Calculated properties

KMnAs (P4/nmm) | r²SCAN+D3(BJ) (remark: not the ground state; doubtful: it includes the strain energy of another functional's geometry) | formation energy from the elements -0.4 eV atom⁻¹
Al$_2$SSe$_2$ (Cc) | TPSSh | calculated E$_g$^dir 3.594 eV
Sn$_7$Ge$_2$Si$_5$ (R3m) | PET-OMAD-S (machine-learned potential) | Hill shear modulus 24.86 GPa | E$_{VRH}$ 64.74 GPa | C$_{11}$ 91.39 GPa | C$_{12}$ 37.00 GPa | C$_{13}$ 32.69 GPa | C$_{33}$ 102.9 GPa
HfAuAg (I4mm) | MACE-MPA-0 (machine-learned potential) | mean atomic volume 19 Å3/atom
AgF (silver(I) fluoride), isolated sheet, isotropic in-plane strain of +1% | AM05 | valence band maximum below the vacuum level 5.9 eV
Zn₄CuCaBaGe₃ (P4̄m2, tetragonal), (001) in-plane biaxial strain of +3% | PET-OMat-S (machine-learned potential) | mean atomic volume 21 Å3/atom
LaYSi$_2$O$_7$ (C2/c), C2-type order, 33% pairs of dissimilar atoms | WC (remark: doubtful: it includes the strain energy of another functional's geometry) | formation energy from the elements -3.2 eV atom⁻¹
Pt$_2$Ag$_3$ (I4/mmm) | EAM (force field) | Hill shear modulus 47.37 GPa | E$_{VRH}$ 128.5 GPa | C$_{11}$ 273.5 GPa | C$_{12}$ 103.3 GPa | C$_{13}$ 125.3 GPa | C$_{33}$ 150.3 GPa
LuAuP2 (P4/nmm) | r2SCAN | mean atomic volume 18 Å3/atom
HgSnBi$_2$ (I$\bar{4}$2d) | PET-OMAD-S (machine-learned potential) | formation energy from the elements 0.1 eV atom⁻¹
BaLi$_2$Si (P6$_3$/mmc) | PBEsol | formation energy from the elements -0.3 eV atom⁻¹
MoCl3 (Pm-3m), at 1.5 GPa | r2SCAN (remark: doubtful: two programs disagree under PBEsol) | R(589 nm) 34.28 % | absorption index k at 589 nm 0.431
Cd$_2$ZnSb$_2$ (P3m1) | SCAN+rVV10 | electronic DOS in a window of about ±0.2 eV centered on the Fermi energy 0.272 states/eV per atom
C$_2$H$_2$N$_6$O$_4$ (P2$_1$/c), at 2 GPa | HSE06+D3(BJ) (remark: doubtful) | conduction-band effective mass 5.61 m_e
HfGeO4 (Pmmn) | PET-OMat-S (machine-learned potential) (remark: without LO-TO splitting) | ω$_{max}$(Γ) 754 1/cm
HgZn$_4$S$_3$Se$_2$ (Imm2) | PBEsol | elastic Debye temperature θ$_D$ 265.4 K
GeC (germanium carbide) (P6$_3$/mmc), -2.4% strain applied along the [0001] axis | HSE06 | calculated band-gap energy 0.9 eV
Mo$_2$Ru$_3$ (P3m1), +0.75% strain applied along the [0001] axis | r2SCAN | electronic DOS in a window of about ±0.2 eV centered on the Fermi energy 0.889 states/eV per atom | strain energy E$_s$ 1.117 meV/atom | uniaxial stress (+ tensile, − compressive) 3.370 GPa
Nb$_3$Cr$_2$Mo$_3$ (Immm) | r²SCAN+rVV10 | electronic DOS in a window of about ±0.2 eV centered on the Fermi energy 0.537 states/eV per atom
epsilon-triiron nitride, up-up-down-down spin configuration | PBEsol | max. atomic spin moment m$_s$ 1.796 μ_B | energy relative to the FM-initialized state 77.57 meV per Fe atom | electronic DOS in a window of about ±0.4 eV centered on the Fermi energy 1.185 states/eV per atom [expt.: Fe3N (P6322): ordered moment = 2 μB (powder, for Fe, SQUID magnetometry)]
ZnAlInS2Te2 (C2) | r2SCAN | smallest first-neighbour distance of zinc 2.377 angstrom | distance from Zn to its farthest first-shell neighbor 2.653 angstrom
Ca$_2$PbI$_6$ (P$\bar{3}$1m) | vdW-DF3-opt2 | lowest zone-centre optic mode frequency (negative when imaginary) 23.78 1/cm
SrAg$_2$S$_2$ (I4$_1$/amd) | MN12-SX | calculated E$_g$^dir 3.161 eV
C$_2$Cl$_6$Br$_5$SeTa (Cmc2$_1$) | rVV10 | calculated E$_g$^dir 1.802 eV